Simulation summary

Calculations on YScSe2 (P4/mmm, tetragonal) with PET-OMat-S (machine-learned potential) (remark: without LO-TO splitting) yield an ω_max(Γ) of 223 1/cm.
With r²SCAN, we obtain for Ba3CoO6 (C2/m, monoclinic) (remark: without LO-TO splitting) an ω_max(Γ) of 653 1/cm.
With PBEsol, we obtain for ditantalum silicide (Ta2Si) (I4/mcm, tetragonal) (uniaxially strained by -1.2% along [100]) (remark: without LO-TO splitting) an ω_max(Γ) of 435 1/cm.
With PBEsol, we obtain for TaCu (P4/nmm) (remark: without LO-TO splitting) an ω_max(Γ) of 205 1/cm.
Calculations on Zr2Al (P-62m, hexagonal) with HSE06 (remark: without LO-TO splitting) yield an ω_max(Γ) of 346 1/cm.
With r²SCAN, we obtain for manganese aluminum (MnAl) (Pm-3m, cubic) (+1.6% equibiaxial strain in (110)) (remark: without LO-TO splitting) an ω_max(Γ) of 310 1/cm.
Calculations on CaInAsO (P63mc, hexagonal) with r²SCAN+D3(BJ)-ATM (remark: without LO-TO splitting) yield an ω_max(Γ) of 569 1/cm.
With HSE06, we obtain for Ag2ZnF4 (I-4, tetragonal) (remark: without LO-TO splitting) an ω_max(Γ) of 477 1/cm.
With PBEsol, we obtain for LaIrNi (P-6m2, hexagonal) (remark: without LO-TO splitting) an ω_max(Γ) of 276 1/cm.
With PET-OMat-S (machine-learned potential), we obtain for Tl2HgSiSe4 (I-42m, tetragonal) ((100)-plane biaxial strain: +3%, cell clamped out of plane) (remark: without LO-TO splitting) an ω_max(Γ) of 378 1/cm.
Calculations on gallium telluride (GaTe) (R-3m, rhombohedral) (uniaxially strained by +1.5% along [11-20]) with LDA (remark: without LO-TO splitting) yield an ω_max(Γ) of 288 1/cm. Experiment gives unstrained GaTe (C2/m) a highest zone-centre phonon of 284 cm⁻¹ (Raman scattering).
Calculations on Al7PSb6 (I-4m2, tetragonal) with PBEsol (remark: without LO-TO splitting) yield an ω_max(Γ) of 371 1/cm.